Calculated properties

## CoPdNi [P3m1], +1.5% biaxial strain in the (11-20) plane
MACE-MPA-0 (machine-learned potential) results
total energy per atom referenced to zero strain: 5.960 meV atom⁻¹
mean in-plane stress (negative in compression): 4.928 GPa

## CdZn3O4 [R3m]
r2SCAN results
ρ_calc: 6.047 g/cm³
⟨d_NN⟩: 1.983 Å
unit-cell parameter a: 3.282 Å
length of lattice vector c: 32.91 Å
average Cd-site bond length (4 nearest neighbors): 2.160 Å

## WSSe [P-3m1]
HSE06 results
calculated minimum direct band gap: 2.244 eV
experiment: WSSe (alloy, P63/mmc): optical gap 1.77 eV (1 layer, micro-photoluminescence peak)

## t-hafnium(IV) oxide
PBE results
energy relative to the Pca21 phase: 19.42 meV atom⁻¹

## lead zirconate titanate 50/50 [Pmm2], (100) plane strained biaxially by -1.5%
PBE results
maximum distance from Pb to its first-shell neighbors: 2.639 Å
ε_⊥ (normal to the (100) plane): 1.185 %

## wurtzite beryllium monoxide, under uniaxial strain of -0.8% in the [0001] direction
PBEsol results
atomic volume: 7 A^3/atom
experiment: unstrained BeO (P63mc): volume 6.90 Å³/atom (diffraction)

## RhNiAs [P4/nmm]
LDA results
DOS near E_F (about ±0.2 eV): 0.163 states/eV per atom

## Mg2Ti3O8 [P63mc], -0.75% uniaxial strain along [0001]
PBEsol results
unit-cell parameter a: 5.911 Å
length of lattice vector c: 9.285 Å
ρ_calc: 3.785 g/cm³
⟨d_NN⟩: 1.945 Å
shortest bond length from Mg to its first coordination sphere: 1.956 Å
maximum distance from Mg to its first-shell neighbors: 2.101 Å

## PbHgSe2, two-dimensional crystal, isotropic in-plane strain of +1.5%
r2SCAN results
lowest zone-center optical phonon frequency (negative if imaginary): 11.92 cm-1

## Mg2ZnO3 [I4/mmm], -1.6% biaxial strain in the (001) plane
optB88-vdW results
average electron effective mass: 0.29 m₀

## BaCaOS [R3m]
PBE results
ρ_calc: 4.091 g/cm³
⟨d_NN⟩: 2.739 Å
unit-cell parameter a: 3.992 Å
length of lattice vector c: 19.89 Å
average Ca-site bond length (6 nearest neighbors): 2.751 Å

## Pb2SnTiO6 [P4/mmm]
PBE results
calculated bandgap: 1.9 eV

## MnGa [Pm-3m]
r2SCAN results
remark: doubtful
formation enthalpy: -0.2 eV atom⁻¹

## Sn2GeSiO8 [P2/m], -3% biaxial strain in (001), no Poisson relaxation
PBEsol results
lowest zone-center optical phonon frequency (negative if imaginary): 117.1 cm-1
relative permittivity ε_r (electronic contribution, averaged over directions): 4.067
long-wavelength index of refraction (isotropic average): 2.017

## Ta2Mo4CN5 [P3m1]
PET-OMat-S (machine-learned potential) results
remark: without LO-TO splitting
top zone-centre optical mode: 640 cm-1

## Ni2SbBr [P-6m2], under an applied pressure of 10 GPa
PBEsol results
DOS near E_F (about ±0.2 eV): 0.451 states/eV per atom
mean Fermi speed: 5.012 10⁵ m/s

## PbBi2TiO6 [R3]
MACE-MPA-0+D3(BJ) (machine-learned potential) results
lowest zone-center optical phonon frequency (negative if imaginary): 69.51 cm-1

## fluorite-type cobalt disilicide [Fm-3m], (110) plane strained biaxially by +0.8%
GFN1-xTB (tight binding) results
atomic volume: 14 A^3/atom
experiment: unstrained CoSi2 (Fm-3m): volume 12.87 Å³/atom (diffraction)

## B20-type manganese monogermanide
PBEsol results
magnetic moment: 1.0 μ_B/atom
experiment: saturation moment per atom 0.95 μB (B20, in a saturating field, 5 K, approximate; field-induced technical saturation above about 13 T, helimagnet, magnetization curves)

## CdZnS2 [P3m1], (0001) plane strained biaxially by +2%
PBEsol results
remark: without LO-TO splitting
top zone-centre optical mode: 318 cm-1

## elemental ruthenium [Fm-3m]
PW91 results
K_0: 307 GPa
experiment: Ru (P63/mmc): bulk modulus 316 GPa

## orthorhombic tridymite (silicon(IV) oxide) [C2221]
PBEsol results
atomic volume: 15 A^3/atom
experiment: volume 15.08 Å³/atom (diffraction)

## GaAlO3 [R3m]
GW (G₀W₀@PBE) results
calculated bandgap: 5.0 eV
experiment: GaAlO3 (alloy, R-3c): band gap 6.45 eV (film, XPS energy-loss onset)

## GeZn2O3 [Cm]
HSE06@PBE results
calculated minimum direct band gap: 2.702 eV